Computed values

orthorhombic Ga2NSb in Pmc21, at 8 gigapascals
functional: PBEsol
lowest optical phonon frequency at Γ (imaginary shown as negative): 17.17 1/cm

trigonal barium aluminum indium oxide (Ba2AlIn3O8) in P3
functional: HSE06
calculated VBM–CBM gap: 3.2 eV

trigonal S2Se4V3 in P-3m1, using the Sn3S2Se4 cell parameters
functional: rVV10
lowest optical phonon frequency at Γ (imaginary shown as negative): -114.1 1/cm

Heusler Fe2MnSi, +1.6% (110) biaxial strain
functional: WC
net spin moment: 0.8 μ_B/atom
measured: unstrained Fe2MnSi (Fm-3m): saturation moment per atom = 0.55 μB (polycrystal, 3 K, vibrating sample magnetometry)

trigonal C5MoSi2W2 in P3m1
functional: r²SCAN
density of states N(E) averaged over approximately EF ± 0.2 eV: 0.381 states/eV per atom

tetragonal ZrGeO4 (zirconium germanate) in I41/amd
functional: PBEsol
atomic volume: 12 Å³/atom
measured: ZrGeO4 (I41/a): volume = 10.41 Å³/atom (diffraction)

rock-salt lanthanum phosphide
functional: BEEF-vdW
atomic volume: 28 Å³/atom
measured: volume = 27.18 Å³/atom (diffraction)

Heusler Co2FeGe
functional: r²SCAN
lowest optical phonon frequency at Γ (imaginary shown as negative): 214.9 1/cm

AlP in P42/mnm
functional: PBEsol
ΔHf: -0.5 eV per atom
measured: AlP (F-43m): formation enthalpy = -166.5 kJ/mol (single crystal, 298 K)

monoclinic silver phosphide (Ag3P11) in Cm
functional: HSE06
ΔHf: -0.1 eV per atom

MgSc2O4 in Imma
functional: BEEF-vdW
average electron effective mass: 1.15 mₑ

orthorhombic intermetallic CoCuPt8 in Cmmm
functional: r²SCAN
ΔHf: -0.1 eV per atom